Computed values

crystal, symmetry, system, method, remark, result, experimental value
NiSnF6, R-3, -, r2SCAN meta-GGA, -, volume per atom 12.9 A^3/atom, volume 13.18 Å³/atom (diffraction)
Ba₃MgGe₂, Pn3̄m, -, DFT (PBEsol), doubtful: the cell and its end members may not have kept one structure, mixing energy relative to Mg₂Ge and Ba₂Ge in the Fm3̄m structure 127.1 meV/atom, -
half-Heusler TiPtGe, F-43m, -3% biaxial strain in the (110) plane, r2SCAN meta-GGA, without LO-TO splitting, highest-frequency Γ mode without LO–TO splitting 275 cm-1, -
K₂CdSnS₄, I4̄, pressure: 0.5 GPa, HISS+SOC, -, calculated smallest valence-to-conduction band gap at the same k-point 3.374 eV, -
Hf₂GaC, R3̄m, -, r2SCAN meta-GGA, -, volumetric mass density 11.30 g cm⁻³; mean NN distance 2.429 Å; lattice parameter a 3.278 Å; unit-cell parameter c 20.80 Å; mean bond length between the Hf site and its 3 nearest neighbours 2.268 Å, -
Ga₂AlNP₂, P3m1, biaxially strained by +1% in the (0001) plane, PET-OMAD-S+D3(BJ) (machine-learned potential), -, strain energy per atom 1.955 meV/atom; average in-plane stress (tensile positive) 1.866 GPa, -
Pb₂IrO₃, Immm, -, r2SCAN-L, -, average DOS within approximately ±0.2 eV of the Fermi level 0.298 states/eV per atom, -
TaGe₂, I4/mmm, -, r2SCAN meta-GGA, -, ΔHf -0.14 eV/atom, -
NbSn₂PtSe₈, P2/m, -, r2SCAN+D3(BJ), -, softest optical mode frequency at q = 0 (negative if unstable) -62.30 cm-1, -
FeIr₂Mg₃, P4/mmm, -, MACE-MPA-0 (machine-learned potential), not the ground state, softest optical mode frequency at q = 0 (negative if unstable) 77.26 cm-1, -
Sr₂CdCl₆, P3̄1m, pressure: 1.5 GPa, HSE06+D3, -, volume per atom 27.9 A^3/atom, -
TiVMoCu, F-43m, -, DFT (PBEsol), -, ΘD (elastic) 376.9 K, -
alpha-WP₂, -, +3% uniaxial strain parallel to [100], DFT (PBEsol), -, average DOS within approximately ±0.2 eV of the Fermi level 0.309 states/eV per atom; strain energy per atom 15.37 meV/atom; uniaxial normal stress (compression negative) 10.97 GPa, -
Cr3Si-type V₃Pt, -, biaxially strained by +2.4% in the (001) plane, r2SCAN meta-GGA, -, calculated Eg 0.00 eV, "unstrained V3Pt (A15, Pm-3n): band gap 0 eV (a metal, no gap)"
L12 PtNi₃, Pm3̄m, biaxially strained by +0.5% in the (001) plane, r2SCAN meta-GGA, -, volumetric mass density 12.90 g cm⁻³; mean NN distance 2.561 Å; minimum first-shell distance around Pt 2.561 Å; maximum distance from Pt to its first-shell neighbors 2.574 Å; out-of-plane strain ε⊥ for the (001) orientation -0.538 %, -
CsVOBrCl₃, P1, biaxially strained by -1% in the (100) plane, r2SCAN meta-GGA, -, strain energy per atom 0.267 meV/atom; average in-plane stress (tensile positive) -0.149 GPa, -
KS, Immm, -, AFQMC, -, cohesive energy per atom 3.031 eV/atom, -
YHfZr₂, P4/mmm, -, HSE06 hybrid DFT, -, average DOS within approximately ±0.2 eV of the Fermi level 1.424 states/eV per atom; mean carrier speed at the Fermi energy 3.214 10⁵ m/s; modulus of rigidity (Hill average) 28.55 GPa; Hill-averaged Young's modulus 75.96 GPa; c11 94.95 GPa; c12 70.22 GPa, -
MnAu₅, Cmmm, -, DFT (PBEsol), -, longitudinal sound velocity vl (polycrystalline) 3.422 km/s; S-wave velocity of the polycrystalline material 1.321 km/s; ΘD (elastic) 174.8 K, -
antimonselite (Sb₂Se₃), -, biaxially strained by -1% in the (100) plane, r2SCAN+D3(BJ), -, softest optical mode frequency at q = 0 (negative if unstable) 17.86 cm-1, -
Sc₃As₂S, P3̄m1, -, PET-OMAD-S (machine-learned potential), without LO-TO splitting, highest-frequency Γ mode without LO–TO splitting 311 cm-1, -
Al₃P₂As, I4̄m2, -, GFN1-xTB (tight binding), -, modulus of rigidity (Hill average) 34.81 GPa; Hill-averaged Young's modulus 89.41 GPa; c11 123.9 GPa; c12 29.94 GPa; c13 53.88 GPa; c33 98.94 GPa, -
GaAl₃N₃As, Pm, -, DFT (PBEsol), -, bulk modulus B0 134 GPa, -
SnPtS₂Se₂, P3̄m1, -, rVV10, -, volume per atom 22.8 A^3/atom, -